According to rev-vdW-DF2, hexagonal boron nitride (ε$_{biax}$ = -2% in the (0001) plane) has a relative change in the (0001) interplanar spacing of -0.354 %.

According to PBE+U, nickel sulphate (NiSO$_4$) (#63) has a maximum local spin moment of 1.820 μ_B. In the lab, it shows an ordered moment of 2.1 μB (CrVO4 type, for Ni, neutron diffraction).

At the GGA-PBE level, cobalt monoaluminide (CoAl) (#166) (ferromagnetic (10$\bar{1}$1) planes stacked antiferromagnetically) shows a V/N of 12.2 A^3/atom.

At the optB88-vdW level, TaPtS$_4$ (#12) (at a pressure of 1 GPa) shows a V/N of 19.7 A^3/atom.

According to GFN1-xTB (tight binding), 4H-carborundum (ε$_{biax}$ = -0.75% in the (0001) plane) has a total energy per atom referenced to zero strain of 1.977 meV atom⁻¹ and a mean in-plane stress (negative in compression) of -3.786 GPa.

At the rSCAN level, InAl$_2$BN$_4$ (#6) (remark: doubtful: it includes the strain energy of another functional's geometry) shows a heat of formation of -0.84 eV atom⁻¹.

At the GGA-PBE level, SrAl$_2$TiO$_6$ (#123) shows a min. optical phonon freq. at Γ (imag. as negative) of -389.1 cm^-1.

At the GGA-PBEsol level, L12 Pt$_3$Ga shows an average DOS within approximately ±0.2 eV of the Fermi level of 0.626 states/eV per atom, an average electron speed at the Fermi level of 3.542 10⁵ m/s, a Hill-averaged shear modulus G$_H$ of 94.72 GPa, a polycrystalline Young's modulus (Hill) of 252.3 GPa, an elastic modulus C$_{11}$ of 348.0 GPa and an elastic modulus C$_{12}$ of 201.4 GPa.

According to LDA, PF$_4$I (#129) has a V/N of 18.5 A^3/atom.

According to GGA-PBE, TiNb$_2$TaC$_4$ (#10) (ε$_{biax}$ = +0.8% in the (010) plane) has a V/N of 11.1 A^3/atom.

At the MS2 level, Ge$_5$O$_6$ (#14) shows an electron effective mass m* of 0.51 m0.

According to r2SCAN+rVV10, Cu3Au-type PdCu$_3$ has a min. optical phonon freq. at Γ (imag. as negative) of 151.9 cm^-1.

According to MACE-MPA-0 (machine-learned potential), La$_2$FeAlO$_6$ (#123) (remark: without LO-TO splitting) has a highest optical phonon frequency at Γ of 592 cm^-1.

According to GGA-PBE, GeBi$_2$S$_2$Te$_2$ (#44) has a V/N of 31.0 A^3/atom.

According to GGA-PBEsol, TiSi$_3$O$_8$ (#166) has an electron effective mass m* of 3.97 m0.

According to GGA-PBEsol, manganese metal (Mn) (#213) has a lattice parameter a of 5.942 angstrom, a crystallographic density D$_x$ of 8.695 g/cc and an average nearest-neighbor distance ⟨d$_{NN}$⟩ of 2.327 angstrom. Measurements on Mn (α, I-43m) find a density of 7.47 g/cm³ (293 K).

According to SevenNet-0 (machine-learned potential), Cs$_2$ScTa$_2$O$_8$ (#123) has a min. optical phonon freq. at Γ (imag. as negative) of -257.4 cm^-1.

At the GGA-PBE level, ferroelectric orthorhombic hafnium dioxide (ε$_{biax}$ = +2% in the (001) plane) shows a lattice parameter a of 5.373 angstrom, a b-axis lattice constant of 5.149 angstrom, a c lattice constant of 5.030 angstrom, a crystallographic density D$_x$ of 10.05 g/cc, an average nearest-neighbor distance ⟨d$_{NN}$⟩ of 2.075 angstrom and a shortest bond length from Hf to its first coordination sphere of 2.054 angstrom. As measured, unstrained HfO2 (tetragonal, P42/nmc) has a density of 10.01 g/cm³ (high-temperature phase).

At the GGA-PBE level, AgScSTe (#1) (in the AgInSTe lattice) shows a calculated minimum direct band gap of 1.343 eV.

At the PET-OMat-S (machine-learned potential) level, BST 50/50 (BaSrTi$_2$O$_6$) (#123) (uniaxial strain ε = -3% along [001]) shows a total energy per atom referenced to zero strain of 9.469 meV atom⁻¹ and a σ (uniaxial, tension positive) of -8.275 GPa.

At the r²SCAN level, HfTaC2 (P4/mmm) shows a min. optical phonon freq. at Γ (imag. as negative) of 159.5 cm^-1.

According to GGA-PBE, Cu$_2$NiO$_3$ (#131) has an average DOS within approximately ±0.4 eV of the Fermi level of 0.634 states/eV per atom, a Hill-averaged shear modulus G$_H$ of 29.61 GPa, a polycrystalline Young's modulus (Hill) of 83.50 GPa, an elastic modulus C$_{11}$ of 216.1 GPa, an elastic modulus C$_{12}$ of 81.38 GPa and an elastic modulus C$_{13}$ of 129.9 GPa.

At the HSEsol level, LiMn2Te4 (Fd-3m) (spins ferromagnetic) shows a calculated E$_g$ of 0.00 eV.

At the LAK level, HfTa$_3$ (#65) (uniaxial strain ε = -1.5% along [001]) shows an average DOS within approximately ±0.2 eV of the Fermi level of 1.314 states/eV per atom.

According to MACE-MPA-0 (machine-learned potential), AlGaN$_2$ (#156) has a min. optical phonon freq. at Γ (imag. as negative) of 173.3 cm^-1.

According to GGA-PBEsol, Mg$_3$Zr$_2$O$_7$ (#139) has an electron effective mass m* of 0.33 m0.

According to GGA-PBEsol, bismuth(III) phosphate (BiPO$_4$) (#63) (at a pressure of 3 GPa) has a V/N of 12.9 A^3/atom. Experiment gives BiPO4 (P21/m) at ambient pressure a volume of 13.44 Å³/atom (diffraction).

According to LAK, Pt$_3$Pd$_3$GeSi$_2$ (#189) (ε$_{biax}$ = +3.6% in the (0001) plane) has a calculated E$_g$ of 0.00 eV.

According to GGA-PBEsol, beta-elemental tin has an average DOS within approximately ±0.2 eV of the Fermi level of 0.502 states/eV per atom and an average electron speed at the Fermi level of 12.39 10⁵ m/s.

At the vdW-DF-C09 level, SrAl2Si2 (P-3m1) shows an average DOS within approximately ±0.2 eV of the Fermi level of 0.141 states/eV per atom.

At the GGA-PBE level, C16 Zr2Ni (I4/mcm) shows a lattice parameter a of 6.502 angstrom, a c lattice constant of 5.238 angstrom, a crystallographic density D$_x$ of 7.233 g/cc, an average nearest-neighbor distance ⟨d$_{NN}$⟩ of 2.715 angstrom, a shortest bond length from Ni to its first coordination sphere of 2.619 angstrom and a maximum distance from Ni to its first-shell neighbors of 2.763 angstrom. Measurements on it find a = 6.509, c = 5.259 Å (303 K, powder XRD) and a density of 7.234 g/cm³ (single crystal, 293 K).

According to r²SCAN, wolfram (W) (#229) has a V/N of 15.9 A^3/atom. In the lab, it shows a volume of 15.85 Å³/atom (298 K, diffraction).